Simulation summary

With rev-vdW-DF2, we obtain for Pd4Au3Ag2Sn3 (P-3m1, #164) (under biaxial strain of +2.4% in the (11-20) plane) a density of states within about 0.4 eV of the Fermi level of 0.410 states/eV per atom. Calculations on Hg2P3Cl (C2/c, #15) (+0.8% uniaxial strain parallel to [100]) with HSE06@PBE yield a computed band gap of 1.64 eV. Calculations on 1T-PtSe2 (P-3m1) with rev-vdW-DF2 yield a volume of 20.6 Å³ per atom. Measurements on it find a volume of 20.18 Å³/atom (diffraction). Calculations on BaAl2HfO6 (P2_1/m, #11) with HSE06@PBE yield a computed band gap of 4.04 eV. Calculations on InAl2N3 (Cmc2_1, #36) (+0.75% uniaxial strain parallel to [001]) with PBEsol yield a volume of 12.0 Å³ per atom. Calculations on AgMnO2 (R-3m, #166) with PBE yield a density of states within about 0.2 eV of the Fermi level of 0.505 states/eV per atom, a mean Fermi velocity of 2.801 10⁵ m/s, a spin polarisation near the Fermi level of -48.79 % and a largest spin moment on one atom of 2.471 μB. Calculations on Ti4Hf4CN7 (Amm2, #38) with MACE-MPA-0 (machine-learned potential) (remark: without LO-TO splitting) yield a top optical phonon of 582 cm⁻¹. With PBE, we obtain for orthorhombic tridymite (SiO2) (C2221) (-2% biaxial strain in the (001) plane) (remark: without LO-TO splitting) a top optical phonon of 1217 cm⁻¹. Experiment gives unstrained SiO2 (P42/mnm) a highest zone-centre phonon of 966.2 cm⁻¹ (Raman). Calculations on AlB3N3P (P-6m2, #187) with PBE (remark: doubtful: it includes the strain energy of another functional's geometry) yield an energy of formation of 1.46 eV per atom. With PBE+D3(BJ), we obtain for GaSbSTe2 (R3m, #160) a volume of 26.3 Å³ per atom. Calculations on TiMo (Cmmm, #65) (+1% uniaxial strain parallel to [010]) with PBE yield a longest distance from Ti to its first shell of neighbours of 3.186 Å and a mean transverse strain of -0.348 %. Calculations on germanium carbide (GeC) (P6_3mc, #186) (lattice parameters set to SiC values) with PBE yield a lowest optical phonon at the zone centre (negative if imaginary) of 144.5 cm⁻¹, a mean electronic relative permittivity of 7.297, a long-wavelength refractive index (mean over directions) of 2.701 and a birefringence (extraordinary less ordinary index) of 0.048. Calculations on La2ZnZrO6 (R-3) with r2SCAN0 yield a computed smallest direct gap of 6.848 eV. With PBEsol, we obtain for YbGeP2 (P3m1, #156) (at 4 GPa) (remark: doubtful) a density of states within about 0.2 eV of the Fermi level of 0.589 states/eV per atom and a mean Fermi velocity of 3.866 10⁵ m/s. Calculations on GaC (P63/mmc) with PET-OMAD-S (machine-learned potential) (remark: without LO-TO splitting) yield a top optical phonon of 607 cm⁻¹. Calculations on HfZrCl8 (P2, #3) (at 8 GPa) with PBE+D3(BJ) yield a volume of 21.1 Å³ per atom. With PBEsol, we obtain for 4H-Ge (P63/mmc) (+3% biaxial strain in the (0001) plane) an energy relative to the unstrained cell of 19.20 meV/atom and a mean in-plane stress, positive in tension of 4.265 GPa. Calculations on α-tungsten trioxide (P4/nmm, #129) with PET-MAD-S 1.6 (machine-learned potential) yield a lowest optical phonon at the zone centre (negative if imaginary) of -120.5 cm⁻¹. With LDA, we obtain for InGa2AlSb4 (Cm, #8) (at 3 GPa) a volume of 28.2 Å³ per atom. With MACE-MPA-0 (machine-learned potential), we obtain for Sr2HfPbO6 (Fm-3m, #225) (remark: without LO-TO splitting) a top optical phonon of 775 cm⁻¹. With PBE+U, we obtain for YMnF6 (P42/mcm) a net moment of 0.50 μB per atom. With MACE-MPA-0 (machine-learned potential), we obtain for In4BrSe2S (Cm, #8) an energy of formation of -0.45 eV per atom. Calculations on a sheet of PTeAsSe2 (+6% uniaxial strain in its plane, at right angles to a shortest lattice vector, other dimensions held) with LAK (remark: doubtful: so small a gap may close between the k-points) yield a computed band gap of 0.09 eV. With HSE06@PBE, we obtain for MgZn2O3 (P3m1, #156) (biaxially strained by -4.5% in the (10-10) plane, cell otherwise fixed) a computed smallest direct gap of 3.051 eV. When MgZn2O3 (alloy, P63mc) is measured, the band gap is 3.99 eV (film, optical transmission). With rev-vdW-DF2, we obtain for SbCoS3 (P4mm, #99) a density of states within about 0.2 eV of the Fermi level of 0.743 states/eV per atom. With PET-OMat-S (machine-learned potential), we obtain for C14 TiZn2 (P63/mmc) (+3% biaxial strain in the (0001) plane, other dimensions held) an energy relative to the unstrained cell of 18.30 meV/atom and a mean in-plane stress, positive in tension of 5.994 GPa. Calculations on RbNaNiF4 (I4mm) (on the lattice of KNaNiF4) with PBEsol yield a net moment of 0.29 μB per atom. Calculations on NaBiF2Cl2 (P4mm) with PBE0 yield a computed smallest direct gap of 4.581 eV. Calculations on cubic barium chloride (Fm-3m, #225) with PBE+D3(BJ) yield a bulk modulus of 32 GPa. As measured, BaCl2 (Pnma) has a bulk modulus of 47.2 GPa. With mBJ, we obtain for AuAlS2 (P6_3/mmc, #194) a computed band gap of 2.50 eV. With r2SCAN, we obtain for a sheet of antimony telluride (Sb2Te3) an electron affinity of 4.29 eV. With PW91, we obtain for Sr2ZrGeO6 (Fm-3m) (at 5 GPa) a computed band gap of 4.44 eV.